Computed values

crystal; space group; system; method; remark; result; experiment
stishovite (silica); -; -; HSE06@PBE; -; calculated energy band gap 7.7 eV; optical gap = 8.75 eV (single crystal, 290 K, optical absorption threshold)
Zr2TiWN4; C2/m; -0.5% biaxial strain in the (100) plane; PET-OMat-S (machine-learned potential); -; volume 11 Å^3/atom; -
tetragonal MnGe4S5; #79; -; DFT-PBEsol; not the ground state; formation enthalpy -0.3 eV per atom; -
tetragonal WV4; #87; -1% biaxial strain in the (001) plane; DFT-PBEsol; -; volume 13 Å^3/atom; -
orthorhombic Ba5SrTi4O14; #38; +1% uniaxial strain along [001]; DFT-r2SCAN; -; "unit-cell parameter a 5.634 Å; unit-cell parameter b 5.635 Å; unit cell dimension c 21.38 Å; crystallographic density D_x 5.821 g cm⁻³; nearest-neighbor distance averaged over all atoms 2.170 Å; minimum first-shell distance around Sr 2.638 Å"; -
rhombohedral ScTlS2; #166; -; HISS; -; volume 23 Å^3/atom; -
trigonal Fe2Pt; #164; at 20 GPa; DFT (LDA); -; "density of states within about 0.2 eV of the Fermi energy 1.380 states/eV per atom; degree of spin polarisation around E_F -51.04 %; maximum spin magnetic moment on a single atom 2.541 μB"; -
orthorhombic CH3SiNO; #62; on the lattice of CH3GeNO; HSE06+D3(BJ); -; calculated energy band gap 7.1 eV; -